Compound; Space group; Case; Theory; Remark; Highest Γ-point phonon frequency [cm^-1]; lab value
tetragonal BaNi₂As₂; -; -; PET-OMat-S (machine-learned potential); without LO-TO splitting; 230; highest zone-centre phonon = 235.2 cm⁻¹ (tetragonal ThCr2Si2-type, single crystal, 300 K, polarised Raman scattering)
LaGe₂ (lanthanum digermanide); P6/mmm, no. 191; -; DFT-PBEsol; without LO-TO splitting; 198; -
ordered NbAs₀.₅P₀.₅; P6̄m2, no. 187; -; DFT-PBEsol; without LO-TO splitting; 368; -
YB2C2; P4/mbm; -; DFT-PBEsol; without LO-TO splitting; 1356; -
pyrite-type MgTe2; Pa-3; -; DFT-PBEsol; without LO-TO splitting; 227; -
CaAuSb; F-43m; -; DFT (LDA); without LO-TO splitting; 205; -
alpha-caesium chloride; -; -; DFT-PBEsol; without LO-TO splitting; 94; CsCl (Pm-3m): highest zone-centre phonon = 101 cm⁻¹ (film, far-infrared transmission)
γ-titanium monoaluminide; -; at 2 GPa; PET-OMat-S (machine-learned potential); without LO-TO splitting; 296; -
B2 ruthenium monoaluminide; -; at 10 GPa; PET-OMAD-S (machine-learned potential); without LO-TO splitting; 346; -
WC-type niobium(III) nitride; -; -; DFT-PBE; without LO-TO splitting; 514; -
ordered W₀.₆₂₅Mo₀.₃₇₅; R32, no. 155; -; EAM (force field); without LO-TO splitting; 316; -
anti-CdI2-type ditantalum carbide; -; -1.2% biaxial strain in the (0001) plane; DFT-PBEsol; without LO-TO splitting; 683; -
rocksalt zirconium(IV) carbide; -; +3% biaxial strain in the (001) plane, other dimensions held; DFT-PBEsol; without LO-TO splitting; 444; unstrained ZrC (Fm-3m): zone-centre TO phonon = 13 THz (zone-centre optical mode, TO and LO not distinguished)
B3 beryllium selenide; -; at 20 GPa; GFN1-xTB (tight binding); without LO-TO splitting; 693; BeSe (F-43m): highest zone-centre phonon = 501 cm⁻¹ (film, Raman scattering)
antifluorite dilithium telluride; -; at 3 GPa; DFT-PBEsol; without LO-TO splitting; 347; -
ordered InP₀.₅Sb₀.₅; R3m, no. 160; -; DFT-PBEsol; without LO-TO splitting; 293; -
HfTi₂N₃; I4/mmm, no. 139; -; DFT-PBEsol; without LO-TO splitting; 619; -
ScIrSi₃; I4mm, no. 107; -; DFT (r2SCAN); without LO-TO splitting; 459; -
ordered Mg₀.₅Cd₀.₅S; P3m1, no. 156; -; PET-OMAD-S (machine-learned potential); without LO-TO splitting; 325; -
TiVC2; P4/mmm; -; DFT-PBEsol; without LO-TO splitting; 694; -
zinc-blende AlAs; F-43m; -1.6% uniaxial strain along [001]; PBE+D3; without LO-TO splitting; 354; unstrained AlAs (zinc blende, F-43m): highest zone-centre phonon = 363 cm⁻¹ (Raman)
YB2; P6/mmm; on the lattice of ScB2; DFT-PBEsol; without LO-TO splitting; 793; -
β-nickel monoaluminide; -; -; DFT-PBE; without LO-TO splitting; 290; -
Heusler HfNi2Al; Fm-3m; -; PET-OMAD-S (machine-learned potential); without LO-TO splitting; 283; -
ordered AlSb₀.₂₅As₀.₇₅; I4̄2m, no. 121; -; GFN1-xTB (tight binding); without LO-TO splitting; 356; -
HfNbB₂; R3̄m, no. 166; on the lattice of HfNbC2; SevenNet-0 (machine-learned potential); without LO-TO splitting; 606; -
ZnSe (zinc monoselenide); -; -; DFT (LDA); without LO-TO splitting; 219; highest zone-centre phonon = 207 cm⁻¹ (zincblende, Raman scattering)
TaWMoAl; F4̄3m, no. 216; -; EAM (force field); without LO-TO splitting; 282; -
ordered Ga₀.₅Al₀.₅N; P4̄m2, no. 115; -; PET-OMAD-S (machine-learned potential); without LO-TO splitting; 763; -
SiTiN₂; P4/nmm, no. 129; -; DFT-PBEsol; without LO-TO splitting; 758; -
TaTiMo; I4mm, no. 107; -; SevenNet-0 (machine-learned potential); without LO-TO splitting; 200; -
GaAl₂P₂As; P3m1, no. 156; +3% biaxial strain in the (0001) plane; DFT-PBEsol; without LO-TO splitting; 424; -